In3Se4 (No. 166) (under 1 GPa pressure) was studied in BEEF-vdW, where its density of states within about 0.2 eV of the Fermi energy equals 0.180 states/eV per atom.
Within DFT-PBEsol, vacancy-ordered double perovskite Br6Cs2Te is found to have an atomic volume of 36 Å^3/atom. Measurements on it find a volume of 35.85 Å³/atom (diffraction).
Within DFT (LDA), AuNiP (No. 129) is found to have a computed energy gap of 0.0 eV.
Within PET-OMat-S (machine-learned potential), HfNbO4 (No. 12) is found to have an atomic volume of 14 Å^3/atom.
Within DFT-HSE06, AsB3InP3 (No. 8) is found to have a computed energy gap of 0.5 eV.
AlGa3InSb5 (No. 8) was studied in LAK, where its directional harmonic mean hole mass ⟨1/mh*⟩⁻¹ equals 0.105 m_0.
FeGePb (No. 46) was studied in DFT-PBEsol, where its density of states within about 0.2 eV of the Fermi energy equals 0.648 states/eV per atom, its spin polarization near the Fermi level equals -23.40 % and its max. atomic spin moment ms equals 1.814 μ_B.
CCuPS (No. 8) was studied in DFT-PBEsol, where its enthalpy of formation equals 0.5 eV per atom.
Within PET-OMat-S (machine-learned potential), UPdAs2 (P4/nmm) is found to have a Hill shear modulus of 54.21 GPa, a Hill-averaged Young's modulus of 139.7 GPa, a single-crystal elastic constant C11 of 173.2 GPa, a single-crystal elastic constant C12 of 111.4 GPa, a single-crystal elastic constant C13 of 67.51 GPa and a single-crystal elastic constant C33 of 161.8 GPa.
Within MACE-MPA-0 (machine-learned potential), Ge2NbPd3 (No. 194) is found to have an atomic volume of 15 Å^3/atom.
Within DFT-HSE06, AuIn (No. 62) is found to have an atomic volume of 21 Å^3/atom.
Within DFT-HSE06, Ir2Al3 (P63/mmc) (at 6 GPa) is found to have a computed energy gap of 0.0 eV.
Within PET-OMAD-S (machine-learned potential), MgPb3Se4 (No. 166) (uniaxially strained by -0.75% along [1-100]) is found to have an elastic strain energy of 0.183 meV/atom and a uniaxial stress (tension positive) of -0.301 GPa.
Ge3H3O6Sc (No. 160) (under 3 GPa pressure) was studied in DFT-r2SCAN, where its electron band mass equals 0.76 m_0.
CoNi12Sn3 (No. 123) was studied in DFT-PBEsol, where its net magnetization equals 0.3 Bohr magnetons per atom.
C18H12N2O2 (No. 5) was studied in rVV10, where its electron band mass equals 3.56 m_0.
FeNa2Se4Sn (No. 82) was studied in MACE-MPA-0 (machine-learned potential) (remark: not the ground state), where its atomic volume equals 29 Å^3/atom.
Pt6AgAu (P4/mmm) (-1.5% biaxial strain in the (001) plane) was studied in DFT-r2SCAN (remark: doubtful), where its elastic strain energy equals 5.184 meV/atom.
BeCd3S4 (No. 121) was studied in DFT-HSE06, where its computed energy gap equals 2.7 eV.
Within DFT-r2SCAN, Co7Ti (No. 187) (remark: doubtful) is found to have an incompressibility of 206 GPa.
AgBi2Sb (Pmmm) was studied in MACE-MPA-0 (machine-learned potential), where its lowest ω_opt(Γ) (< 0 if imaginary) equals -27.03 cm-1.
Nb3Ru6AlAg2 (Immm) was studied in MACE-MPA-0 (machine-learned potential), where its enthalpy of formation equals -0.1 eV per atom.
La5Ni2Sn4 (No. 55) was studied in DFT-PBE, where its enthalpy of formation equals -0.7 eV per atom.
Within AM05, TiVCSi (P-3m1) (-2.4% uniaxial strain along [0001], other dimensions held) is found to have a density of states within about 0.2 eV of the Fermi energy of 0.415 states/eV per atom, an elastic strain energy of 8.079 meV/atom and a uniaxial stress (tension positive) of -9.365 GPa.